Ti2Co (space group I4/mcm)
functional: r2SCAN
softest optical mode frequency at q = 0 (negative if unstable): 137.1 cm-1

LaHCl2 (space group P63/mmc, hexagonal)
functional: optB88-vdW
volume: 22.6 Å³/atom

CaCuO2 (space group P4/mmm, tetragonal), +1.5% uniaxial strain along [110]
functional: PBEsol
volume: 11.6 Å³/atom

MgZr2Au (space group P4mm, tetragonal), on the lattice of MgZr2Rh
functional: rSCAN
theoretical bandgap: 0.00 eV

MgTaIr2 (space group I4/mmm, tetragonal)
functional: OFR2
theoretical bandgap: 0.00 eV

Y2PdAg (space group P4/mmm), -2% biaxial strain in the (110) plane
functional: r2SCAN
remark: without LO-TO splitting
top zone-centre optical mode: 182 cm-1

BeHF (space group I212121, orthorhombic), -2% biaxial strain in the (100) plane
functional: PBEsol
theoretical minimum direct energy gap: 6.294 eV

Zr4PdPt (space group P4/mmm, tetragonal)
functional: r2SCAN
theoretical bandgap: 0.00 eV

1T-hafnium disulphide, +3.6% shear strain between [1-100] and [11-20]
functional: LDA
theoretical bandgap: 0.83 eV
experiment: HfS2 (P-3m1): band gap 1.96 eV (n-type)

PdIn3Zn4 (space group P4/mmm, tetragonal)
functional: HSE06
enthalpy of formation: -0.10 eV atom⁻¹

KLaBaF6 (space group P3, trigonal)
functional: PBEsol+D3(BJ)
remark: doubtful; without LO-TO splitting
top zone-centre optical mode: 411 cm-1

HfTi5W2Zn4 (space group I4/mmm)
functional: r2SCAN
volume: 16.0 Å³/atom

bismuth metasilicate (space group Cmc21, orthorhombic)
functional: PBEsol
ε_s: 31.0
experiment: static permittivity 30 (orthorhombic)

Sc2SbAsO6 (space group R3m, rhombohedral), +1.6% biaxial strain in the (10-10) plane
functional: LDA
volume: 14.2 Å³/atom

Mg5Pd (space group P-62m, hexagonal)
functional: PET-MAD-S 1.6 (machine-learned potential)
volume: 19.6 Å³/atom

W2GeSi3 (space group P4/nmm)
functional: r2SCAN
volume: 13.8 Å³/atom

Zr2MoAu (space group Fm-3m, cubic)
functional: LDA
volume: 18.1 Å³/atom

Ba2CrSbO6 (space group C2/m, monoclinic), on the lattice of Sr2CrSbO6
functional: PBEsol
net spin moment: 0.30 μB/atom

HgCdSeTe (space group I212121, orthorhombic)
functional: PET-OMAD-S (machine-learned potential)
bulk modulus: 45 GPa

CuSc2AsS2 (space group I-4m2)
functional: WC
volume: 22.6 Å³/atom

In3B3As4Sb2 (space group P3m1, trigonal)
functional: r2SCAN
volume: 22.5 Å³/atom

LaYCN2O2 (space group P3m1, trigonal)
functional: SevenNet-l3i5 (machine-learned potential)
remark: without LO-TO splitting
top zone-centre optical mode: 2170 cm-1

MgZn4Se3Te2 (space group Cm, monoclinic)
functional: PET-MAD-S 1.6 (machine-learned potential)
remark: without LO-TO splitting
top zone-centre optical mode: 296 cm-1

cubic boron monoarsenide (space group F-43m, cubic), at 3 GPa
functional: r2SCAN
average electronic part of the relative permittivity: 9.245
static refractive index n(0) averaged over directions: 3.041
Δn (n_e − n_o): 0.000
experiment: BAs (F-43m) at ambient pressure: refractive index 3.29 (at 657 nm, Fabry-Perot interference)

BaAu2O4 (space group I41/a, tetragonal), -1.2% uniaxial strain along [001]
functional: r2SCAN
volume: 15.3 Å³/atom
experiment: unstrained BaAu2O4 (I41/a): volume 15.14 Å³/atom (diffraction)

LiMgH3 (space group R3c, rhombohedral)
functional: LDA
average electronic part of the relative permittivity: 4.153
static refractive index n(0) averaged over directions: 2.038
Δn (n_e − n_o): 0.016

Hf2InN (space group P63/mmc, hexagonal)
functional: rev-vdW-DF2
electronic density of states near the Fermi level (within about 0.2 eV): 0.360 states/eV per atom

In3Al3AsN4Sb (space group Cm, monoclinic)
functional: PBEsol
remark: doubtful
electronic density of states near the Fermi level (within about 0.4 eV): 0.210 states/eV per atom

Ca3NF3 (space group P21/m, monoclinic)
functional: LDA
remark: doubtful: it includes the strain energy of another functional's geometry
enthalpy of formation: -3.11 eV atom⁻¹

CaLaIrGa (space group Amm2)
functional: PBEsol
Hill-averaged Poisson ratio: 0.322
longitudinal sound speed in the polycrystalline material: 3.589 km s⁻¹
transverse wave speed c_T in a polycrystalline solid: 1.841 km s⁻¹
Debye temperature (elastic): 212.8 K

Ba2CuO2F (space group R-3m, rhombohedral), +2% biaxial strain in the (0001) plane
functional: r2SCAN
theoretical bandgap: 2.42 eV

In4C2SSe (space group I-4, tetragonal)
functional: HSE06
remark: doubtful: it includes the strain energy of another functional's geometry
enthalpy of formation: 0.11 eV atom⁻¹